{"formula": "GaP", "sg": "R-3m, #166", "xc": "DFT (LDA)", "computed widest band gap in the vicinity of the Fermi level [eV]": 0.659, "computed ε(lowest unoccupied) − ε(highest occupied) [eV]": 0.659, "expt.": "GaP (phase not stated): band gap = 2.3 eV (rounded value)"}
{"formula": "GaIn3Se4", "sg": "P3m1, #156", "xc": "PBE+D3(BJ)", "computed widest band gap in the vicinity of the Fermi level [eV]": 0.318, "computed ε(lowest unoccupied) − ε(highest occupied) [eV]": 0.318}
{"formula": "K6Si2O7", "sg": "P21/c", "case": "neutral K vacancy (site 1 of 3), 30-atom cell", "xc": "DFT-PBEsol", "computed widest band gap in the vicinity of the Fermi level [eV]": 3.755, "computed ε(lowest unoccupied) − ε(highest occupied) [eV]": 0.000}
{"formula": "CsCl-type RbI", "sg": "Pm-3m", "case": "Se substituting for I, 1 in 16", "xc": "DFT-PBE", "computed widest band gap in the vicinity of the Fermi level [eV]": 2.827, "computed ε(lowest unoccupied) − ε(highest occupied) [eV]": 0.000, "expt.": "undoped RbI (rocksalt, Fm-3m): band gap = 6.1 eV"}